We ran DFT (PBE) on Si₂CGe (No. 115) and found that its atomic volume is 15.3 A^3/atom.
When In₂BSb₃ (No. 164) ((112̄0) biaxial strain, ε = -2%) is calculated with DFT (PBEsol), the atomic volume is 22.7 A^3/atom.
We ran DFT (LDA) on Cu₂SbBr (No. 156) and found that its atomic volume is 22.5 A^3/atom.
We ran CHGNet 0.3.0 (machine-learned potential) on zirconium oxide (No. 225) and found that its atomic volume is 11.4 A^3/atom. In experiments on it, the volume is 11.34 Å³/atom (diffraction).
We ran DFT (PBEsol) on InAlS₃ (No. 161) ((0001) biaxial strain, ε = -1%) and found that its atomic volume is 19.0 A^3/atom.
When L12 Pt₃Ag is calculated with DFT (r2SCAN), the atomic volume is 15.7 A^3/atom. Experiment gives it a volume of 14.83 Å³/atom (diffraction).
When CaPbPBr (No. 25) is calculated with DFT (r2SCAN), the atomic volume is 38.8 A^3/atom.
When Fe5Co4Pd (P4/mmm) (-0.5% biaxial strain in the (001) plane) is calculated with EAM (force field) (remark: doubtful: it relaxed to a cell whose proportions differ from the given one's by over 8%), the atomic volume is 11.7 A^3/atom.
When carbon dioxide (No. 15) is calculated with DFT (LDA), the atomic volume is 7.4 A^3/atom. In the lab, CO2 (Pa-3) shows a volume of 14.82 Å³/atom (150 K, diffraction).
When tetragonal rutile stannic oxide is calculated with rigid-ion Morse (force field), the atomic volume is 12.0 A^3/atom. Measurements on it find a volume of 11.92 Å³/atom (diffraction).
We ran SevenNet-0 (machine-learned potential) on In₅N₂Sb₃ (No. 119) (remark: doubtful: it relaxed to a cell whose proportions differ from the given one's by over 8%) and found that its atomic volume is 26.9 A^3/atom.
When Mg₃Mn₃B₄O₁₂ (No. 146) is calculated with PBE+U, the atomic volume is 11.5 A^3/atom.
When Ge2SbGaTe5 (P3m1) (-3% biaxial strain in the (0001) plane) is calculated with rev-vdW-DF2, the atomic volume is 27.5 A^3/atom.
When LiAu₂Sb₂ (No. 139) (at a pressure of 0.5 GPa) is calculated with PET-OMat-S (machine-learned potential), the atomic volume is 25.0 A^3/atom.
When cubic AlLaO3 (Pm-3m) is calculated with vdW-DF, the atomic volume is 11.4 A^3/atom. When AlLaO3 (Pm-3m) is measured, the volume is 11.08 Å³/atom (diffraction).
We ran MACE-MPA-0+D3(BJ) (machine-learned potential) on Sb2Se3 (Pnma) (-1.5% uniaxial strain along [010]) and found that its atomic volume is 27.3 A^3/atom. In experiments on unstrained Sb2Se3 (Pnma), the volume is 26.92 Å³/atom (diffraction).
We ran PET-MAD-S 1.6 (machine-learned potential) on Sr₂ZrTiO₆ (No. 25) (at a pressure of 6 GPa) and found that its atomic volume is 12.8 A^3/atom.
We ran PET-MAD-S 1.6 (machine-learned potential) on In4AsSb3 (P-4m2) and found that its atomic volume is 33.2 A^3/atom.
We ran PET-OMat-S (machine-learned potential) on PbBiSbTe₄ (No. 119) (at a pressure of 3 GPa) and found that its atomic volume is 34.0 A^3/atom.
When Ti₄H₅ (No. 111) ((001) biaxial strain, ε = +1.5%) is calculated with DFT (PBE), the atomic volume is 9.2 A^3/atom.
We ran PET-OMat-S (machine-learned potential) on BaCoSO (Cmcm) (-1% biaxial strain in the (100) plane) and found that its atomic volume is 19.9 A^3/atom.
We ran PET-OMAD-S (machine-learned potential) on Ge2GaSb3Te4Se4 (Cm) and found that its atomic volume is 27.3 A^3/atom.
We ran PBE+U on Sr₂Ni₃F₁₀ (No. 12) and found that its atomic volume is 12.8 A^3/atom.
When ordered In₀.₇₅Ga₀.₂₅Se (No. 97) is calculated with DFT (PBEsol), the atomic volume is 25.4 A^3/atom.